Computed values

## Rb2MgHF3 (Immm), (100) surface, 6.1 Å film
HISS+SOC results
theoretical band gap: 4.99 eV

## Sr2Au2PAs (P-6m2), (11-20) surface, 11.0 Å film
sX-LDA results
electron affinity: 3.84 eV

## Pt2Si (I4/mmm)
vdW-DF-C09 results
density of states within about 0.4 eV of the Fermi level: 0.284 states/eV per atom

## (1 0 0) Y₂GaSi₂ surface (Immm), 4.0 Å thick film
HSE06 results
theoretical band gap: 0.00 eV

## Fe₃Pt₄Cu (P4/mmm), manganese at the iron position (MnFe) (site 2 of 2), doped with 8.33% manganese
rMS-RPBEl results
density of states within about 0.4 eV of the Fermi level: 0.685 states/eV per atom
spin polarisation near the Fermi level: -30.70 %
net spin moment of the cell: 42.74 μB
largest spin moment on one atom: 3.652 μB

## Sc₃Pd₂Zn, (110) thin film, film thickness ~9 Å
BEEF-vdW results
density of states within about 0.2 eV of the Fermi level: 0.820 states/eV per atom

## NiCd3 (Pm-3m), (111) surface, 7.1 Å film
BLYP results
remark: doubtful
work function: 3.72 eV

## In₃GaP₂Sb₂ (Pm)
LDA results
density of states within about 0.4 eV of the Fermi level: 0.122 states/eV per atom

## cubic MgO₂, gallium at the magnesium position (GaMg), substitution level 1/16
r2SCAN+rVV10 results
net spin moment of the cell: 1 μB
largest spin moment on one atom: 0.067 μB

## HfAgGe2 (P4/nmm), (100) surface, 9.6 Å film
HSE06 results
remark: doubtful: it includes the strain energy of another functional's geometry
surface energy: 1.61 J/m2

## (101̄0) Sr₂NH surface (R3̄m), 6.5 Å thick film
TASK results
work function: 1.66 eV

## (1 1 0) MoNi₂Cu surface (P4/mmm), 5.5 Å thick film
HSE06 results
work function: 4.47 eV

## Ta₈Ni (I4/mmm)
r²SCAN results
volume: 17.2 Å³/atom

## ErCuSi (P63/mmc)
r²SCAN results
remark: doubtful: the cells may be in different spin or electronic states, so their differences needn't come from the stated change
density of states within about 0.4 eV of the Fermi level: 1.449 states/eV per atom
spin polarisation near the Fermi level: -76.78 %
largest spin moment on one atom: 2.850 μB
measured: ordered moment = 9.1 μB (for Er, neutron powder diffraction)

## Cu₃ZnF₈ (Cm), antimony at the copper position (SbCu) (site 2 of 3), substitution level 1/9
HSE06 results
density of states within about 0.4 eV of the Fermi level: 0.030 states/eV per atom
spin polarisation near the Fermi level: -86.25 %
net spin moment of the cell: 7 μB
largest spin moment on one atom: 0.853 μB

## SrPdIn (P6̄2m)
LDA results
remark: doubtful: it includes the strain energy of another functional's geometry
energy of formation: -0.64 eV/atom

## (101̄0) MgSc₃In₂ surface (P3̄m1), 12.9 Å thick film
HSE06 results
density of states within about 0.2 eV of the Fermi level: 0.653 states/eV per atom

## BaGeAs, (112̄0) thin film, thickness ≈ 9 Å, P substituted for the outermost As
LDA+SOC results
density of states within about 0.2 eV of the Fermi level: 0.346 states/eV per atom

## Ir2CoNi (I-4m2), (100) surface, 7.2 Å film
PBEsol results
work function: 5.32 eV

## (112̄0) Pt₃Ag surface (R3̄m), 4.1 Å thick film
PBEsol results
theoretical band gap: 0.00 eV

## Sr2Au6Ge3 (P31m), Zn substituting for Au (3-fold site), 1 in 18
PBEsol results
density of states within about 0.4 eV of the Fermi level: 0.378 states/eV per atom

## Li4SrBi2 (R-3m), (11-20) surface, 11.9 Å film
r2SCAN+rVV10 results
electron affinity: 3.06 eV

## Nb4W5Mo (P4/mmm), (110) surface, 9.0 Å film
r²SCAN results
work function: 4.64 eV

## Cd3SSe2 (Cc), (010) surface, 19.1 Å film
HISS results
theoretical smallest direct gap: 2.323 eV

## (112̄0) Sc₄Pt₂AgZn surface (R3̄m), 4.7 Å thick film
PBEsol results
surface energy: 1.26 J/m2

## (1 1 0) BaSrSi surface (F4̄3m), 5.5 Å thick film
N12-SX results
theoretical band gap: 0.61 eV

## spinel CdRh₂O₄, neutral antisite rhodium on the cadmium sublattice (RhCd), 28 atoms/cell
PBEsol+DMFT results
largest lasting moment of a d shell in the paramagnet: 2.642 μB
largest instantaneous moment of a d shell: 2.717 μB

## Y₈FeSb₃TeSe₃ (C2/m)
r²SCAN results
energy of formation: -1.35 eV/atom

## wurtzite AlN, lithium at the aluminum position (LiAl), substitution level 1/36
vdW-DF-cx results
net spin moment of the cell: 2 μB
largest spin moment on one atom: 0.462 μB

## VMo2CrN4 (P3m1)
PBEsol+DMFT results
theoretical band gap: 0.00 eV

## (112̄0) Co₅Pd₃ surface (R3m), 5.2 Å thick film
PBEsol results
work function: 4.63 eV

## Co7NiCu4 (P3m1)
HSE06 results
remark: doubtful: the cell isn't fully relaxed
density of states within about 0.4 eV of the Fermi level: 0.340 states/eV per atom
spin polarisation near the Fermi level: -32.68 %
largest spin moment on one atom: 2.157 μB